DFT results

According to PET-OMat-S (machine-learned potential), CaMoO4 (space group P21/c) has a cell volume per atom of 34 A^3/atom. Experiment gives CaMoO4 (I41/a) a volume of 12.99 Å³/atom (298 K, diffraction).

At the MS1 level, InMg2Rh3 (space group #164) shows a cell volume per atom of 15 A^3/atom.

At the PBEsol level, MgTiF6 (space group Fm-3m) (remark: doubtful) shows an electron effective mass of 5.68 m_e.

According to PBEsol, CGe3Hf4 (space group #221) has a transverse elastic wave velocity in the polycrystal of 2.538 km s⁻¹ and a Debye temperature ΘD from the average sound velocity of 323.9 K.